First-principles data

wurtzite AlN in P63mc, +0.8% uniaxial strain along [11-20]; MEAM (force field); volume 10 Å³ per atom [experiment: unstrained AlN (P63mc): volume = 10.43 Å³/atom (diffraction)]
TaSSe in P-3m1, P-3m1 order with 10% unlike pairs; PBE+D3(BJ); volume 20 Å³ per atom
CLi6S in P-6m2, hexagonal, ε_biax = -1.5% in the (0001) plane; AM05; volume 12 Å³ per atom
Cu15Al4 in P4/mmm, +4.5% biaxial strain in the (001) plane; LDA; volume 12 Å³ per atom
Co3PdTe4 in P2/m, monoclinic, ε_biax = -2.4% in the (100) plane; PBE (remark: doubtful); volume 18 Å³ per atom
niobium diarsenide (NbAs2) in C2/m, monoclinic; PET-OMAD-S (machine-learned potential); volume 18 Å³ per atom [experiment: volume = 18.01 Å³/atom (295 K, diffraction)]
CrNbN2 in Fd-3m; PBEsol; volume 9 Å³ per atom
AuPb4 in Ccce, orthorhombic, Ccce (Ccca) before relaxation; SevenNet-l3i5 (machine-learned potential); volume 30 Å³ per atom
BiO6Pb2Ta in Pmm2, orthorhombic; rev-vdW-DF2; volume 17 Å³ per atom
fluorite-type cobalt disilicide in Fm-3m, cubic, pressurized to 6 GPa; r2SCAN; volume 12 Å³ per atom [experiment: CoSi2 (Fm-3m) at ambient pressure: volume = 12.87 Å³/atom (diffraction)]
As2ClCo2P in P21, monoclinic; SevenNet-0 (machine-learned potential); volume 15 Å³ per atom
Au7InO4 in C2/m, monoclinic, ε_biax = +2% in the (100) plane; TPSS; volume 19 Å³ per atom